According to DFT (PBEsol), tetragonal ReMoO6 in P4mm (with the lattice vectors of WMoO6) has a D(E) averaged from about 0.2 eV below to about 0.2 eV above EF of 0.196 states/eV per atom, a Voigt–Reuss–Hill shear modulus of 79.99 GPa, a modulus of elasticity (Hill average) of 197.8 GPa, a single-crystal elastic constant C11 of 332.7 GPa, a single-crystal elastic constant C12 of 198.1 GPa and a single-crystal elastic constant C13 of 80.13 GPa. At the DFT (PBE) level, B20 manganese monosilicide shows a D(E) averaged from about 0.2 eV below to about 0.2 eV above EF of 0.605 states/eV per atom, a spin polarisation of the electronic states near the Fermi level of -54.59 % and a maximum local spin moment of 1.023 μ_B. Experimentally, it has an ordered moment of 0.4 μB (cubic B20, for Mn, 0 K). According to vdW-DF-cx, monoclinic ScBi2FeO6 in C2/m (with the lattice vectors of RuBi2FeO6) has a D(E) averaged from about 0.2 eV below to about 0.2 eV above EF of 0.393 states/eV per atom, a spin polarisation of the electronic states near the Fermi level of -71.36 % and a maximum local spin moment of 2.073 μ_B. According to DFT (PBE), a sheet of MnCoSeTe (remark: doubtful) has a D(E) averaged from about 0.2 eV below to about 0.2 eV above EF of 0.910 states/eV per atom, a spin polarisation of the electronic states near the Fermi level of 27.79 % and a maximum local spin moment of 2.990 μ_B. At the DFT-LDA level, HfPtTe4 in P2/m shows a D(E) averaged from about 0.2 eV below to about 0.2 eV above EF of 0.404 states/eV per atom. At the DFT (PBEsol) level, orthorhombic HfNb2ZrSi4 in Pmmm (at p = 10 GPa) shows a D(E) averaged from about 0.2 eV below to about 0.2 eV above EF of 0.505 states/eV per atom. At the revTPSS level, tetragonal ZnCdAl in P4mm shows a D(E) averaged from about 0.2 eV below to about 0.2 eV above EF of 0.285 states/eV per atom. According to PBE+D3(BJ), CsCl-type silver iodide (remark: doubtful) has a D(E) averaged from about 0.2 eV below to about 0.2 eV above EF of 0.057 states/eV per atom. At the r2SCAN meta-GGA level, tetragonal Nd2FeO4 in I4/mmm (remark: doubtful) shows a D(E) averaged from about 0.2 eV below to about 0.2 eV above EF of 0.623 states/eV per atom and a spin polarisation of the electronic states near the Fermi level of 42.42 %. At the DFT (PBEsol) level, rhombohedral RhCo3Pt in R3m (+0.8% (0001) biaxial strain) shows a D(E) averaged from about 0.2 eV below to about 0.2 eV above EF of 1.284 states/eV per atom, a spin polarisation of the electronic states near the Fermi level of -32.15 %, a maximum local spin moment of 1.786 μ_B, a ΔE vs. the undeformed cell of 2.396 meV atom⁻¹ and a mean in-plane stress σ∥ (positive = tensile) of 4.124 GPa. At the rev-vdW-DF2 level, tetragonal CrCo3Tl2Se4 in P-4m2 (remark: doubtful) shows a D(E) averaged from about 0.2 eV below to about 0.2 eV above EF of 0.516 states/eV per atom, a spin polarisation of the electronic states near the Fermi level of 40.68 % and a maximum local spin moment of 2.593 μ_B. According to DFT (PBE), tetragonal WReO6 in P4/mmm (at p = 8 GPa) has a D(E) averaged from about 0.2 eV below to about 0.2 eV above EF of 0.159 states/eV per atom. According to DFT (PBEsol), monoclinic FeCrSiGe in P2_1 (-0.5% (100) biaxial strain) has a D(E) averaged from about 0.2 eV below to about 0.2 eV above EF of 0.880 states/eV per atom, a spin polarisation of the electronic states near the Fermi level of -10.76 %, a maximum local spin moment of 0.711 μ_B, a ΔE vs. the undeformed cell of 0.835 meV atom⁻¹ and a mean in-plane stress σ∥ (positive = tensile) of -1.963 GPa. According to DFT (PBEsol), CdGePAs in R3m (-3% uniaxial strain along [0001]) has a D(E) averaged from about 0.2 eV below to about 0.2 eV above EF of 0.329 states/eV per atom, a ΔE vs. the undeformed cell of 5.984 meV atom⁻¹ and a stress along the uniaxial loading direction (positive for tension) of -2.591 GPa. At the revPBE level, monoclinic Ir2Au2Ga3Sn3 in Pm shows a D(E) averaged from about 0.2 eV below to about 0.2 eV above EF of 0.277 states/eV per atom. At the r2SCAN meta-GGA level, tetragonal FeNiCdPb in P4mm shows a D(E) averaged from about 0.2 eV below to about 0.2 eV above EF of 0.675 states/eV per atom, a Fermi-surface average of vF of 3.422 10⁵ m/s, a spin polarisation of the electronic states near the Fermi level of -52.01 % and a maximum local spin moment of 2.886 μ_B. At the SCAN level, cubic niobium nitride shows a D(E) averaged from about 0.2 eV below to about 0.2 eV above EF of 0.496 states/eV per atom. According to DFT-LDA, hexagonal MoNi in P-6m2 has a D(E) averaged from about 0.2 eV below to about 0.2 eV above EF of 0.928 states/eV per atom and a Fermi-surface average of vF of 4.606 10⁵ m/s. At the PW91 level, orthorhombic NaIn in Pmmn (with the lattice vectors of NaCd) shows a D(E) averaged from about 0.2 eV below to about 0.2 eV above EF of 0.364 states/eV per atom. According to r2SCAN meta-GGA, rhombohedral CoNi2Cu2 in R3m has a D(E) averaged from about 0.2 eV below to about 0.2 eV above EF of 0.798 states/eV per atom, a spin polarisation of the electronic states near the Fermi level of -59.88 % and a maximum local spin moment of 1.992 μ_B. At the DFT (PBEsol) level, trigonal AlGaNAs in P3m1 shows a D(E) averaged from about 0.2 eV below to about 0.2 eV above EF of 0.130 states/eV per atom. At the DFT-LDA level, NbWSSe3 in P3m1 (+0.5% biaxial strain in the (0001) plane) shows a D(E) averaged from about 0.2 eV below to about 0.2 eV above EF of 0.465 states/eV per atom. At the r2SCAN meta-GGA level, CsCl-type SiCo in Pm-3m shows a D(E) averaged from about 0.2 eV below to about 0.2 eV above EF of 0.319 states/eV per atom, a Fermi-surface average of vF of 3.904 10⁵ m/s, a spin polarisation of the electronic states near the Fermi level of -44.23 % and a maximum local spin moment of 0.964 μ_B. According to DFT (PBEsol), hexagonal TaWNi6 in P-6m2 (under biaxial strain of -2.4% in the (0001) plane, other dimensions fixed) has a D(E) averaged from about 0.2 eV below to about 0.2 eV above EF of 0.499 states/eV per atom, a ΔE vs. the undeformed cell of 28.91 meV atom⁻¹ and a mean in-plane stress σ∥ (positive = tensile) of -17.49 GPa.